First-principles data

LDA predicts that Mn2Fe3Ni7 (space group Fmmm) (under biaxial strain of -0.5% in the (001) plane) has an average DOS within approximately ±0.4 eV of the Fermi level of 1.250 states/eV per atom, an electron spin polarization in an energy window around E_F of -0.07 % and a largest on-site spin moment of 2.512 Bohr magnetons.
GGA-PBEsol gives ZrVC2 (space group P4/mmm) (same cell size and shape as ZrTaC2) an average DOS within approximately ±0.2 eV of the Fermi level of 0.539 states/eV per atom, a mean Fermi speed of 3.642 10⁵ m/s, a ħω_p (directional average) of 4.307 eV, an in-plane Drude plasma frequency of 3.890 eV, a Drude ħω_p (c-axis component) of 5.039 eV and a bulk resistivity × MFP, directional mean of 10.92 10⁻¹⁶ Ω m².
GGA-PBE predicts that tetragonal PbTiO3 (under biaxial strain of -3.6% in the (110) plane) has a hole effective mass m_h* harmonically averaged over directions of 0.521 mₑ, a strain energy of 20.47 meV atom⁻¹ and a mean in-plane stress σ_∥ (positive = tensile) of -6.757 GPa.
LDA gives Cs2MnSe2 (space group Ibam) a largest on-site spin moment of 4.226 Bohr magnetons.
GGA-PBEsol predicts that NiV2 (space group Fm-3m) (remark: without LO-TO splitting) has a top zone-centre optical mode of 236 cm-1.
GGA-PBEsol predicts that wolframite-type ScTaO4 (under biaxial strain of -4.5% in the (001) plane) has a lowest ω_opt(Γ) (< 0 if imaginary) of 113.0 cm-1.
LDA gives HfMoN2 (space group P-3m1) an average DOS within approximately ±0.2 eV of the Fermi level of 0.302 states/eV per atom.
PBE0@PBE predicts that a freestanding sheet of In2SeS (uniaxially strained in-plane by +4%, normal to a shortest lattice vector) has a calculated minimum direct band gap of 3.031 eV.
rev-vdW-DF2 predicts that CuBiH4 (space group Cmmm) (P = 4 GPa) has a lattice parameter a of 6.137 angstrom, a b lattice parameter of 6.794 angstrom, a c lattice constant of 3.038 angstrom, a density ρ of 7.251 g/cm3, a nearest-neighbor distance averaged over all atoms of 1.748 angstrom and a distance from copper to the closest atom in its first coordination shell of 1.595 angstrom.
LDA predicts that rhombohedral GeTe (uniaxial [11-20] strain of +1.5%, laterally clamped) has a calculated band-gap energy of 0.37 eV. In experiments on unstrained GeTe (R3m), the optical gap is 0.5 eV.
GGA-PBE gives hcp Ta (space group P6_3/mmc) a density ρ of 16.04 g/cm3, a nearest-neighbor distance averaged over all atoms of 2.901 angstrom, a lattice parameter a of 2.901 angstrom, a c lattice constant of 5.141 angstrom and a mean bond length between the Ta site and its 12 nearest neighbours of 2.984 angstrom. When Ta (cubic, Im-3m) is measured, the density is 16.6 g/cm³.
SevenNet-0 (machine-learned potential) gives ZrTiH2 (space group Pmmm) (+1% strain applied along the [010] axis) a V/N of 11.5 Å³/atom.
PET-OMAD-S (machine-learned potential) gives Al2PAs (space group R3m) a V/N of 21.6 Å³/atom.
PBE+D3(BJ) gives Re4S5Te3 (space group Pm) an average DOS within approximately ±0.4 eV of the Fermi level of 0.329 states/eV per atom.
GGA-PBE gives CaTlScN2 (space group R3m) a V/N of 16.5 Å³/atom.
PBE+D3(BJ) predicts that In4TeSe2S (space group P3m1) has a lowest ω_opt(Γ) (< 0 if imaginary) of 14.67 cm-1.
LDA predicts that CaSiO3 (space group Pnma) has a V/N of 8.9 Å³/atom. Measurements on CaSiO3 (P-1) find a volume of 13.26 Å³/atom (diffraction).
GGA-PBEsol predicts that PtInSn (space group F-43m) has an E_form of -0.52 eV/atom.
rigid-ion Morse (force field) gives Li8SiGeO8 (space group Amm2) (+1% strain applied along the [010] axis) a strain energy of 0.357 meV atom⁻¹ and a uniaxial stress (+ tensile, − compressive) of 1.211 GPa.
r²SCAN predicts that CaIrS2O (space group Cmcm) (P = 10 GPa) has a lattice parameter a of 3.554 angstrom, a b lattice parameter of 10.69 angstrom, a c lattice constant of 7.856 angstrom, a density ρ of 6.953 g/cm3, a nearest-neighbor distance averaged over all atoms of 2.231 angstrom and a distance from iridium to the closest atom in its first coordination shell of 2.133 angstrom.
r²SCAN gives a freestanding sheet of WTe2 a mean 2D Young's modulus of 91.34 N/m.
LAK predicts that LiAlNb2O6 (space group Pmm2) (P = 6 GPa) has a calculated band-gap energy of 0.00 eV.
GGA-PBE predicts that TiVP4O14 (space group P1) has a lattice parameter a of 4.890 angstrom, a b lattice parameter of 6.957 angstrom, a c lattice constant of 8.130 angstrom, a density ρ of 2.776 g/cm3, a nearest-neighbor distance averaged over all atoms of 1.576 angstrom and a distance from oxygen to the closest atom in its first coordination shell of 1.519 angstrom.
PW91 predicts that PdNiGe (space group P4/nmm) has an average DOS within approximately ±0.2 eV of the Fermi level of 0.168 states/eV per atom.